DFT results

Formula	Space group	measured	Functional	Volume [Å³/atom]
Mo2As3	P21/m	-	PET-MAD-S 1.6 (machine-learned potential)	18.3
TaNb6Mo2	C2/m	-	DFT (PBEsol)	17.0
CsCdTlCl6	P312	-	DFT (PBEsol)	33.9
Ca2CdHgGe2	P-4m2	-	DFT (r2SCAN)	23.8
In3P2As	I-4m2	-	SevenNet-0 (machine-learned potential)	27.3
monoclinic HfO2	P21/c	volume = 11.53 Å³/atom (diffraction)	DFT (PBEsol)	11.4
Ti4TaAl5	P2/m	-	DFT (r2SCAN)	16.1
TiAlCl6	R-3	-	DFT (r2SCAN)	21.4
Pt2Pd8MgInGe2	I4/mmm	-	DFT (r2SCAN)	16.0
Sr2MgBiP	Cmc21	-	PET-OMat-S (machine-learned potential)	31.5
TaRu2In	P4/mmm	-	PET-MAD-S 1.6 (machine-learned potential)	16.3
Fe5Pt4Pd	P4/mmm	-	PET-OMat-S (machine-learned potential)	13.9
BaSe2S	P-421m	-	SevenNet-l3i5 (machine-learned potential)	28.3
BaPb3Se3S	I4/mmm	-	SevenNet-0 (machine-learned potential)	31.3
CsLiMgS2	I-4m2	-	DFT (r2SCAN)	24.9
La6BiSbO6	Cm	-	DFT (r2SCAN)	22.3
HfVO4	P21/c	-	DFT (r2SCAN)	10.6
La4CoPd	P2/m	-	MACE-MPA-0 (machine-learned potential)	31.7
LaReIn5	P4/mmm	-	SevenNet-0 (machine-learned potential)	25.0
Cs4Mg2Cd2Sb3As	Fmm2	-	DFT (r2SCAN)	35.6
SrLa2CuAg5	Amm2	-	DFT (PBEsol)	23.6
Mg2MnIBr5	Cm	-	SCAN+rVV10	28.0
MgCdSTe	P4/mmm	-	DFT (r2SCAN)	23.6
NiAg3Al	Cm	-	WC	15.4